Calculated properties

formula	space group	functional	remark	volume [Å³ per atom]	expt.
trigonal HgSe4Zn3	P3m1	Stillinger-Weber (force field)	-	24.0	-
orthorhombic InTi4	Immm	DFT-PBEsol	-	17.5	-
W2Pt6CuAg3	I4mm	DFT-r2SCAN	-	15.5	-
cubic AgF3K	Pm-3m	DFT (LDA)	-	15.3	AgF3K (Cmmm): volume 16.10 Å³/atom (diffraction)
orthorhombic Nb10Pd2TaTi3	Pmmm	DFT-r2SCAN	-	17.2	-
monoclinic As4BeGeSiZn	C2	DFT-PBEsol	-	20.6	-
TiNb2C2	C2/c	DFT-r2SCAN	-	12.9	-
orthorhombic Ge3NiY	Cmmm	PET-OMAD-S (machine-learned potential)	-	17.5	-
orthorhombic Pt2Ta	Cmcm	r2SCAN+rVV10	-	16.0	volume 15.90 Å³/atom (diffraction)
tetragonal CrRaS2	P4/nmm	DFT-PBEsol	-	24.0	-
hexagonal PdPt2Sc3Sn3	P-62m	DFT-r2SCAN	-	19.5	-
AgZnGaTe3	P1	DFT-HSE06	-	30.3	-
YScTa2O8	C2	MACE-MPA-0 (machine-learned potential)	-	12.0	-
CeY2In3	P4/mmm	DFT-r2SCAN	doubtful	27.2	-
rhombohedral CuO2Sc	-	optPBE-vdW	-	13.2	volume 12.75 Å³/atom (diffraction)
tetragonal Co2PdSc3	P4/mmm	DFT-r2SCAN	-	16.3	-